First-principles data

Hf3Ti5N8 (space group Pmmm) (-0.8% uniaxial strain along [100]) was studied in PET-OMAD-S (machine-learned potential), where its strain-induced change in total energy equals 1.141 meV/atom and its applied uniaxial stress (σ > 0 for tension) equals -4.561 GPa.
Within DFT-r2SCAN, Th2SbN2 (space group I4/mmm) (at 2 GPa) is found to have an a-axis length of 4.028 angstrom, a c-axis length of 13.71 angstrom, a calculated density of 9.166 g/cm^3, an average nearest-neighbor distance ⟨dNN⟩ of 2.588 angstrom and an average nearest-neighbor distance at the 20-coordinate Sb site of 3.852 angstrom. Measurements on Th2SbN2 (I4/mmm) at ambient pressure find a = 4.049, c = 13.57 Å (X-ray diffraction). Measurements on Th2SbN2 (U2N2Sb type, I4/mmm) at ambient pressure find a density of 9.17 g/cm³ (X-ray density).
Hf5Ge3 (space group P63/mcm) was studied in DFT-PBE, where its density of states N(E) averaged over approximately EF ± 0.4 eV equals 0.518 states/eV per atom.
Within HSE06@PBE, CaCdAsI (space group Pmm2) (+2% uniaxial strain along [001]) is found to have a calculated energy gap of 1.65 eV.
TiRuPb (space group P-62m) (P = 2 GPa) was studied in DFT-PBEsol, where its density of states N(E) averaged over approximately EF ± 0.2 eV equals 0.675 states/eV per atom.
Within LAK, Nb2CN (space group P4/nmm) is found to have a density of states N(E) averaged over approximately EF ± 0.2 eV of 0.400 states/eV per atom.
Within PET-OMat-S (machine-learned potential), Ni3CuAl4 (space group P4/mmm) (+3% axial strain in the [001] direction) is found to have a V/N of 12.3 Å³ per atom.
TiSiO4 (space group F-43m) was studied in DFT-PBE, where its V/N equals 21.0 Å³ per atom.
Within DFT-PBEsol, Cs2NaYCl6 (space group Fm-3m) is found to have a G_Hill of 11.73 GPa, an E_VRH of 29.76 GPa, a second-order elastic constant C11 of 44.11 GPa, a second-order elastic constant C12 of 10.12 GPa and a second-order elastic constant C44 of 9.11 GPa.
Al2SeS (space group P21/m) was studied in PBE+D3(BJ), where its lowest zone-center optical phonon frequency (negative if imaginary) equals 64.44 cm⁻¹.
W2Mo2S3Se5 (space group Pm) was studied in PBE+D3(BJ) (remark: doubtful), where its me* equals 0.60 m0.
Within PW91, HfZrN (space group Cmmm) is found to have a calculated energy gap of 0.00 eV.